First-principles data

Formula  Space group  Case  Functional  Result  measured
ScNi2  Fd-3m  at 2.5 GPa  DFT (r2SCAN)  lattice constant a 6.819 Å; density 6.801 g/cm³; mean distance to the nearest neighbour 2.550 Å; shortest distance from Ni to its first shell of neighbours 2.411 Å; longest distance from Ni to its first shell of neighbours 2.411 Å; change in volume -1.562 %  ScNi2 (C15 Cu2Mg type, Fd-3m) at ambient pressure: a = 6.926 Å
Al₄GaB₃P₈  Cm  -  DFT (r2SCAN)  lattice constant a 12.69 Å; lattice constant b 7.260 Å; lattice constant c 6.254 Å; density 2.794 g/cm³; mean distance to the nearest neighbour 2.123 Å; β of the conventional cell 109.1 °  -
zircon lutetium vanadate  -  (001) biaxial strain, ε = +1.5%  hybrid DFT (HSE06)  lattice constant a 7.159 Å; lattice constant c 6.175 Å; density 6.084 g/cm³; mean distance to the nearest neighbour 1.803 Å; shortest distance from O to its first shell of neighbours 1.701 Å; longest distance from O to its first shell of neighbours 1.701 Å  unstrained LuVO4 (I41/amd): a = 7.027, c = 6.231 Å (295 K, powder XRD); unstrained LuVO4 (zircon type, I41/amd): density = 6.23 g/cm³
Bi₃PtNi  P2₁/m  uniaxial strain ∥ [001]: +0.75%  DFT (r2SCAN)  lattice constant a 7.578 Å; lattice constant b 4.060 Å; lattice constant c 7.694 Å; density 12.43 g/cm³; mean distance to the nearest neighbour 2.737 Å; shortest distance from Ni to its first shell of neighbours 2.580 Å  -
AlCd₂AgSe₄  P1  -  hybrid DFT (HSE06)  lattice constant a 4.183 Å; lattice constant b 7.438 Å; lattice constant c 8.009 Å; density 5.197 g/cm³; mean distance to the nearest neighbour 2.501 Å  -
Cs3TaSe4  I-42m  -  hybrid DFT (HSE06)  lattice constant a 7.631 Å; lattice constant c 14.11 Å; density 3.621 g/cm³; mean distance to the nearest neighbour 2.842 Å; shortest distance from Ta to its first shell of neighbours 2.396 Å; longest distance from Ta to its first shell of neighbours 2.396 Å  -
B2 RuTi  Pm3̄m  -  DFT (r2SCAN)  lattice constant a 3.066 Å; density 8.579 g/cm³; mean distance to the nearest neighbour 2.655 Å  a = 3.067 Å (B2)
C₇H₃ClN₂O₂  P1̄  uniaxial strain ∥ [010]: -1.6%  HSE06+D3  lattice constant a 7.265 Å; lattice constant b 7.569 Å; lattice constant c 7.709 Å; density 1.608 g/cm³; mean distance to the nearest neighbour 1.221 Å; shortest distance from O to its first shell of neighbours 1.220 Å  C7H3ClN2O2 (P-1): a = 7.226, b = 7.761, c = 7.797 Å (single crystal, 294 K, single-crystal X-ray diffraction, on the paper's own axes)
LaCoSn6  P4/mmm  at 1.5 GPa  DFT (r2SCAN)  lattice constant a 4.427 Å; lattice constant c 10.49 Å; density 7.350 g/cm³; mean distance to the nearest neighbour 2.855 Å; shortest distance from Sn to its first shell of neighbours 2.691 Å; longest distance from Sn to its first shell of neighbours 3.463 Å  -
Al₄GaCo₅  P4/mmm  -  DFT (r2SCAN)  lattice constant a 2.828 Å; lattice constant c 14.13 Å; density 6.940 g/cm³; mean distance to the nearest neighbour 2.447 Å  -
NiCo₃MoSi₇  Pmm2  -  DFT (r2SCAN)  lattice constant a 3.745 Å; lattice constant b 7.684 Å; lattice constant c 5.436 Å; density 5.605 g/cm³; mean distance to the nearest neighbour 2.305 Å  -
Sc2InGaO6  R-3  R-3 order with 67% unlike pairs  DFT (r2SCAN)  lattice constant a 5.295 Å; lattice constant c 14.99 Å; density 5.068 g/cm³; mean distance to the nearest neighbour 2.036 Å  -
Mo₂Hf₃Se₉Te  P3m1  external pressure of 1 GPa  r2SCAN+rVV10  lattice constant a 3.610 Å; lattice constant c 30.66 Å; density 7.515 g/cm³; mean distance to the nearest neighbour 2.624 Å; shortest distance from Te to its first shell of neighbours 2.761 Å; longest distance from Te to its first shell of neighbours 2.761 Å  -
Zn₃Cd₃S₂Se₄  Cm  -  hybrid DFT (HSE06)  lattice constant a 15.27 Å; lattice constant b 4.116 Å; lattice constant c 9.829 Å; density 5.091 g/cm³; mean distance to the nearest neighbour 2.452 Å; β of the conventional cell 105.3 °  -
YTeF  P6₃/mmc  uniaxial strain ∥ [112̄0]: +3.6%  hybrid DFT (HSE06)  lattice constant a 4.145 Å; lattice constant c 19.55 Å; density 5.246 g/cm³; mean distance to the nearest neighbour 2.671 Å; shortest distance from Y to its first shell of neighbours 2.326 Å; longest distance from Y to its first shell of neighbours 3.029 Å  -
Li₁₂As₂BiP  Imm2  uniaxial strain ∥ [010]: -3.6%  DFT (r2SCAN)  lattice constant a 4.421 Å; lattice constant b 15.21 Å; lattice constant c 7.671 Å; density 3.046 g/cm³; mean distance to the nearest neighbour 2.500 Å; shortest distance from Bi to its first shell of neighbours 2.651 Å  -
Zn₄MgS₄Se  Imm2  -  DFT-PBEsol  lattice constant a 3.866 Å; lattice constant b 3.867 Å; lattice constant c 27.40 Å; density 3.997 g/cm³; mean distance to the nearest neighbour 2.352 Å  -
CuTcF₆  R3̄  (0001) biaxial strain, ε = +1.5%  DFT (r2SCAN)  lattice constant a 4.992 Å; lattice constant c 13.75 Å; density 4.625 g/cm³; mean distance to the nearest neighbour 1.931 Å; shortest distance from F to its first shell of neighbours 1.914 Å; longest distance from F to its first shell of neighbours 2.047 Å  -
Ga₃Ir₂Mg₂  C2/m  -  DFT (r2SCAN)  lattice constant a 9.492 Å; lattice constant b 3.873 Å; lattice constant c 6.882 Å; density 9.042 g/cm³; mean distance to the nearest neighbour 2.563 Å; β of the conventional cell 111.2 °  -
Zr₂N₂Te  P3̄m1  uniaxial strain ∥ [112̄0]: +0.75%  DFT (r2SCAN)  lattice constant a 3.697 Å; lattice constant c 7.079 Å; density 6.664 g/cm³; mean distance to the nearest neighbour 2.350 Å; shortest distance from Zr to its first shell of neighbours 2.161 Å; longest distance from Zr to its first shell of neighbours 2.179 Å  -
In₂Ba₃O₆  I4/mmm  -  DFT (r2SCAN)  lattice constant a 4.207 Å; lattice constant c 21.65 Å; density 6.392 g/cm³; mean distance to the nearest neighbour 2.255 Å; shortest distance from Ba to its first shell of neighbours 2.560 Å; longest distance from Ba to its first shell of neighbours 2.779 Å  a = 4.192, c = 21.689 Å (diffraction)
Mg2SiS4  P-3m1  -  hybrid DFT (HSE06)  lattice constant a 7.360 Å; lattice constant c 5.939 Å; density 2.443 g/cm³; mean distance to the nearest neighbour 2.259 Å; shortest distance from Mg to its first shell of neighbours 2.553 Å; longest distance from Mg to its first shell of neighbours 2.698 Å  -
Ta2WCo5  Pmmm  at 8 GPa  DFT (r2SCAN)  lattice constant a 3.586 Å; lattice constant b 3.616 Å; lattice constant c 7.528 Å; density 14.30 g/cm³; mean distance to the nearest neighbour 2.524 Å; shortest distance from Co to its first shell of neighbours 2.503 Å  -
AgCoF4  Cmmm  -  DFT-PBEsol  lattice constant a 7.140 Å; lattice constant b 7.151 Å; lattice constant c 3.124 Å; density 5.055 g/cm³; mean distance to the nearest neighbour 1.976 Å  -
InCuAg₂S₄  I4̄2m  (001) biaxial strain, ε = -0.8%  DFT (r2SCAN)  lattice constant a 5.417 Å; lattice constant c 11.89 Å; density 4.972 g/cm³; mean distance to the nearest neighbour 2.342 Å; shortest distance from Ag to its first shell of neighbours 2.488 Å; longest distance from Ag to its first shell of neighbours 2.488 Å  -
SiMnSe₄  C2/m  -  rVV10  lattice constant a 13.18 Å; lattice constant b 3.552 Å; lattice constant c 6.256 Å; density 5.123 g/cm³; mean distance to the nearest neighbour 2.497 Å; β of the conventional cell 118.0 °  -
MgTa2S4  Imm2  at 4 GPa  DFT (r2SCAN)  lattice constant a 3.308 Å; lattice constant b 13.17 Å; lattice constant c 5.671 Å; density 6.916 g/cm³; mean distance to the nearest neighbour 2.465 Å  -
AlPd₃Ni₃Ti₅  Imm2  -  DFT (r2SCAN)  lattice constant a 4.149 Å; lattice constant b 12.20 Å; lattice constant c 6.751 Å; density 7.400 g/cm³; mean distance to the nearest neighbour 2.580 Å; shortest distance from Al to its first shell of neighbours 2.527 Å  -
In₆N₄PAs  P3m1  -  DFT (r2SCAN)  lattice constant a 3.740 Å; lattice constant c 18.80 Å; density 6.203 g/cm³; mean distance to the nearest neighbour 2.234 Å; shortest distance from N to its first shell of neighbours 2.152 Å; longest distance from N to its first shell of neighbours 2.247 Å  -
TaPd  P4/nmm  -  DFT (r2SCAN)  lattice constant a 3.291 Å; lattice constant c 6.073 Å; density 14.51 g/cm³; mean distance to the nearest neighbour 2.699 Å; shortest distance from Pd to its first shell of neighbours 2.699 Å; longest distance from Pd to its first shell of neighbours 3.291 Å  -
AlGa₆P₃As₄  Imm2  -  DFT (r2SCAN)  lattice constant a 3.945 Å; lattice constant b 3.945 Å; lattice constant c 38.99 Å; density 4.586 g/cm³; mean distance to the nearest neighbour 2.406 Å  -
Ti₅VC₆  C2/m  (100) biaxial strain, ε = +1.5%  DFT (r2SCAN)  lattice constant a 5.238 Å; lattice constant b 9.258 Å; lattice constant c 5.345 Å; density 4.937 g/cm³; mean distance to the nearest neighbour 2.148 Å; shortest distance from C to its first shell of neighbours 2.136 Å  -